First-principles data

MACE-MPA-0 (machine-learned potential) predicts that ordered Zn0.8Hg0.2S0.4Te0.6 (space group No. 8) has a volume of 26.9 Å3/atom.
r2SCAN+D3(BJ) predicts that HfTa2Te6 (space group No. 12) has a volume of 28.0 Å3/atom.
PBEsol predicts that Heusler MnCo2Si (space group Fm-3m) (-2.4% biaxial strain in the (001) plane) has a volume of 10.5 Å3/atom. As measured, unstrained MnCo2Si (Fm-3m) has a volume of 11.09 Å³/atom (diffraction).
PBEsol gives B5SbAs4 (space group No. 160) a volume of 14.5 Å3/atom.
PET-OMat-S (machine-learned potential) gives MgCd2Hg2S5 (space group R3m) (at 8 GPa) a volume of 23.0 Å3/atom.
HISS gives VPd3 (space group No. 194) a volume of 15.4 Å3/atom. Experiment gives VPd3 (I4/mmm) a volume of 14.34 Å³/atom (diffraction).
r2SCAN gives V3FeAl2C2 (space group No. 156) a volume of 11.6 Å3/atom.
PET-OMat-S (machine-learned potential) gives CaCo2Ge2 (space group No. 139) a volume of 16.4 Å3/atom.
BEEF-vdW gives MgAg2TiSe4 (space group No. 82) a volume of 27.4 Å3/atom.
r2SCAN gives 6H hexagonal perovskite Ba3SrTa2O9 (external pressure of 6 GPa) a volume of 15.7 Å3/atom. When Ba3SrTa2O9 (P63/m) at ambient pressure is measured, the volume is 16.35 Å³/atom (diffraction).
PBEsol predicts that CoCu6 (space group No. 69) has a volume of 11.3 Å3/atom.
PBEsol predicts that cubic silver(I) phosphate (biaxially strained by +2.25% in the (001) plane) has a volume of 13.5 Å3/atom. In the lab, unstrained Ag3PO4 (P-43n) shows a volume of 13.68 Å³/atom (diffraction).
PBEsol predicts that Li2InGaSe2Te2 (space group P1) has a volume of 27.3 Å3/atom.
SevenNet-l3i5 (machine-learned potential) gives Y2PtAuGa4Al8 (space group No. 139) a volume of 18.9 Å3/atom.
PET-OMat-S (machine-learned potential) predicts that Ni8AgAl3 (space group No. 187) has a volume of 12.0 Å3/atom.
SevenNet-l3i5 (machine-learned potential) gives CCdTS (Cu2CdSnS4) (space group No. 39) a volume of 22.0 Å3/atom.